Ca$_2$Pd$_3$Si in R$\bar{3}$m, under biaxial strain of -1% in the (11$\bar{2}$0) plane; DFT (PBEsol); density of states within about 0.2 eV of the Fermi energy: 0.347 states/eV per atom; elastic strain energy: 2.426 meV/atom; direction-averaged in-plane stress σ$_{ip}$ (positive for tension): -2.221 GPa
Pb$_5$CdSe$_3$Te$_3$ in P3m1; PBEsol0; theoretical energy gap: 1.36 eV
Al5As2Sb3 in I-4m2; DFT (PBEsol); elastic stiffness coefficient c$_{13}$: 45.21 GPa; elastic stiffness coefficient c$_{33}$: 88.29 GPa; elastic stiffness coefficient c$_{44}$: 40.60 GPa; VRH Poisson's ratio: 0.273; theoretical Vickers hardness (H$_v$, empirical model): 4.838 GPa; longitudinal sound speed in the polycrystalline material: 5.034 km/s
LiTlCd$_2$F$_4$Cl$_2$ in I4mm, pressurized to 1 GPa; r2SCAN meta-GGA; theoretical direct band gap: 3.895 eV
BiTlSe$_3$ in R3m; vdW-DF2 (remark: without LO-TO splitting); top zone-centre optical mode: 143 cm⁻¹
Ba2MgS3 in Immm; MACE-MPA-0 (machine-learned potential); minimum optical phonon frequency ω$_{min}$ at the Γ point (imaginary modes negative): -162.6 cm⁻¹
GaAl4Sb5 in I-4m2; r2SCAN meta-GGA; theoretical energy gap: 1.21 eV; vs experiment: Al0.8Ga0.2Sb (alloy, F-43m): band gap = 1.49 eV (300 K, cast ingot, p-type 8.6e17 to 2.8e18 cm-3, optical)
AgCu$_2$AsTe$_4$ in I$\bar{4}$2m, under biaxial strain of +0.8% in the (001) plane; HSE06 hybrid DFT (remark: doubtful); theoretical energy gap: 0.29 eV
LaAu4Zn in F-43m, on the lattice of LaPt4Zn; r2SCAN+D3(BJ); density of states within about 0.2 eV of the Fermi energy: 0.472 states/eV per atom
Ti$_2$NbB$_2$ in P4/mbm; r2SCAN meta-GGA; density: 5.800 g/cm3; average nearest-neighbor distance: 2.183 Å; lattice parameter a: 6.136 Å; c lattice constant: 3.198 Å; average Nb-site bond length (12 nearest neighbors): 2.680 Å
CaScCu$_2$Ge$_2$ in P$\bar{3}$m1; HSE06 hybrid DFT; bulk modulus B$_0$: 74 GPa
RbCsO in F$\bar{4}$3m; vdW-DF-cx; V/N: 26.6 Å3/atom
HfSnPtSe3S3 in P1; vdW-DF; effective mass of electrons: 0.69 m₀
Sr$_6$Se$_3$TeS$_2$ in C2/m; HSE06 hybrid DFT; V/N: 30.8 Å3/atom
K$_2$BaMo$_2$O$_8$ in R$\bar{3}$m; HSE06 hybrid DFT; theoretical energy gap: 6.16 eV
In5Ga2As7 in I-4m2; HSE06 hybrid DFT; theoretical direct band gap: 0.483 eV; m$_h$* (harmonic average over directions): 0.074 m₀
Ba$_2$Y$_2$LiAg$_3$ in I4mm, -0.5% uniaxial strain parallel to [001]; r2SCAN meta-GGA; minimum optical phonon frequency ω$_{min}$ at the Γ point (imaginary modes negative): 46.25 cm⁻¹
Hf$_3$S$_3$SeTe$_2$ in P31m; rVV10; bulk modulus B$_0$: 33 GPa
SnGe$_6$Si in I$\bar{4}$, under biaxial strain of +2% in the (001) plane; HSE06 hybrid DFT; V/N: 24.5 Å3/atom
Nb$_2$BAs in P6$_3$/mmc; HISS; elastic stiffness coefficient c$_{33}$: 416.5 GPa; elastic stiffness coefficient c$_{44}$: 215.4 GPa; VRH Poisson's ratio: 0.227; longitudinal sound speed in the polycrystalline material: 7.331 km/s; transverse sound velocity v$_t$ of the polycrystalline aggregate: 4.358 km/s; Θ$_D$ (elastic): 588.9 K
niobium (Nb), under biaxial strain of -2% in the (001) plane; vdW-DF-cx; theoretical energy gap: 0.00 eV; vs experiment: unstrained Nb (Im-3m): band gap = 0 eV (a metal, no gap)
Ag2ZnPbS4 in I-42m, at 3 GPa; HSE06 hybrid DFT; V/N: 22.8 Å3/atom
IrCo2Al3 in Cmmm; r2SCAN+rVV10; formation energy: -0.69 eV/atom
magnesium telluride (MgTe) in R3m, under biaxial strain of -1% in the (0001) plane; r2SCAN meta-GGA; lattice parameter a: 4.530 Å; c lattice constant: 33.83 Å; density: 3.776 g/cm3; average nearest-neighbor distance: 2.786 Å; shortest Te–X distance (X in the first shell): 2.784 Å; longest Te–X distance (X = first-shell neighbor): 2.800 Å; vs experiment: unstrained MgTe (wurtzite, P63mc): density = 3.85 g/cm³
CuAu-ordered copper indium sulfide in P$\bar{4}$m2, +3% (110) biaxial strain, out-of-plane dimension fixed; DFT (PBEsol); minimum optical phonon frequency ω$_{min}$ at the Γ point (imaginary modes negative): 69.98 cm⁻¹
GaAl3 in C2/m; BEEF-vdW; density of states within about 0.2 eV of the Fermi energy: 0.406 states/eV per atom; avg. Fermi velocity v$_F$: 12.36 10⁵ m/s
hcp Rh in P63/mmc, at 8 GPa; r2SCAN+rVV10; density of states within about 0.2 eV of the Fermi energy: 1.534 states/eV per atom; Drude plasma energy ħω_p averaged over directions: 8.765 eV; in-plane Drude plasma frequency: 8.224 eV; c-axis Drude plasma frequency: 9.758 eV; orientationally averaged ρλ figure of merit: 3.614 10⁻¹⁶ Ω m²; basal-plane resistivity scaling figure of merit (ρ$_{0λ}$): 4.433 10⁻¹⁶ Ω m²; vs experiment: Rh (Fm-3m): product of resistivity and mean free path = 4.5 10⁻¹⁶ Ω m² (film, by Fuchs' model, Fuchs-Sondheimer fit of resistivity against thickness); Rh (Fm-3m) at ambient pressure: plasma energy = 4.16 eV (from infrared Drude fit, optical), plasma energy = 5.19 eV (from infrared Drude fit, optical)
Sc$_2$HfPt$_3$ in Immm; r2SCAN+SOC; density of states within about 0.2 eV of the Fermi energy: 0.431 states/eV per atom
LiMgRhH$_6$ in F$\bar{4}$3m; DFT (PBEsol); minimum optical phonon frequency ω$_{min}$ at the Γ point (imaginary modes negative): 179.3 cm⁻¹; mean clamped-ion dielectric constant: 5.144; mean long-wavelength refractive index: 2.268; optical birefringence (extraordinary minus ordinary): 0.000
AuPd in I4$_1$/amd, at the lattice parameters of PtPd; HSE06 hybrid DFT (remark: doubtful); avg. Fermi velocity v$_F$: 7.606 10⁵ m/s
Hf$_2$SnPtSe$_8$ in P2/m; optB86b-vdW; density of states within about 0.4 eV of the Fermi energy: 0.271 states/eV per atom
WMoIrRh in Pmmm; HSE06 hybrid DFT; density of states within about 0.2 eV of the Fermi energy: 0.363 states/eV per atom; avg. Fermi velocity v$_F$: 8.848 10⁵ m/s